ReSnTeS₂Se in Cm, (010) biaxial strain, ε = +3% | HSE06 | density of states within about 0.4 eV of the Fermi level 0.274 states/eV per atom
ordered Ga₁.₂₅Al₀.₇₅NAs in R3m | SevenNet-0 (machine-learned potential) | volume 17 Å³ per atom
Mg₃HfRh₈ in P3m1 | r2SCAN+rVV10+SOC | calculated band gap 0.0 eV
MnCo₂Fe₈ in C2/m | PBEsol | density 8.594 g/cm³ | mean distance to the nearest neighbour 2.412 Å | lattice constant a 14.26 Å | lattice constant b 2.776 Å | lattice constant c 6.273 Å | β of the conventional cell 105.4 °
Bi₂WO₆ in C2/m, uniaxial ε_[010] = -4.5%, ε⊥ = 0 | AK13 (remark: doubtful) | hole mass (harmonic mean over directions) 2.828 m_e
1T-TiSeS | SCAN | density of states within about 0.2 eV of the Fermi level 0.162 states/eV per atom | mean Fermi velocity 2.724 10⁵ m/s
YMgAsO in P4/nmm | PBEsol | volume 18 Å³ per atom
FePt in Amm2 | optPBE-vdW | net moment 1.6 μB per atom [measured: FePt (P4/mmm): net moment = 1.7 μB/atom]
Sr₂CdO₃ in I4/mmm | PBEsol | elastic constant C33 192.6 GPa | elastic constant C44 51.41 GPa | Poisson's ratio (Hill average) 0.264 | longitudinal speed of sound in a polycrystal 5.418 km/s | transverse speed of sound in a polycrystal 3.068 km/s | elastic Debye temperature 406.2 K
CuGaCl₄ in P-1 | rev-vdW-DF2 | energy of formation -1.0 eV per atom
TiSn₂Se₃S₃ in R3, with the lattice vectors of HfSn₂Se₃S₃ | r2SCAN+D3(BJ) | mean distance to the nearest neighbour 2.538 Å | mean distance from the Ti site to its 6 nearest neighbours 2.554 Å
FeCo₂Ni₉ in P4/mmm, under 8 GPa pressure | PBEsol | volume 10 Å³ per atom
Au₄In₃Sn₃Sb₂ in R3m | HSE06 | energy of formation -0.1 eV per atom
TiRh₄Zn₂Ge in P4/mmm, (001) biaxial strain, ε = +2% | r2SCAN | volume 14 Å³ per atom
CoNiZnO₄ in Imma, under 10 GPa pressure | HSE06 | net moment 0.1 μB per atom
HfCuCd in P-62m | SevenNet-0 (machine-learned potential) (remark: doubtful: it relaxed to a cell whose proportions differ from the given one's by over 8%) | lowest optical phonon at the zone centre (negative if imaginary) 42.06 cm⁻¹